Simulation summary

formula, symmetry, case, functional, remark, result, expt.
ordered Ta0.5Nb0.5N, Imm2, "(100) in-plane biaxial strain of -3%, no out-of-plane cell relaxation", DFT-PBEsol, -, density of states within about 0.2 eV of the Fermi energy 0.082 states/eV per atom; E_strain 57.75 meV per atom; average in-plane stress (tensile positive) -30.61 GPa, -
SnCSi2O8, C2, -2.25% biaxial strain in the (001) plane, SCAN, doubtful: it includes the strain energy of another functional's geometry, E_strain -2.189 meV per atom, -
rutile tin dioxide, -, -, PBEsol+U, -, atomic volume 12.2 Å³ per atom, volume 11.91 Å³/atom (diffraction)
TiWO5, C2, -, PET-OMat-S+D3(BJ) (machine-learned potential), -, Voigt–Reuss–Hill shear modulus 77.25 GPa; isotropic Young's modulus in the Voigt–Reuss–Hill (VRH) scheme 193.6 GPa; Hill-averaged Poisson ratio 0.253; longitudinal acoustic velocity (polycrystalline average) 6.003 km/s; shear sound speed (polycrystalline) 3.451 km/s; Debye temperature (elastic) 507.0 K, -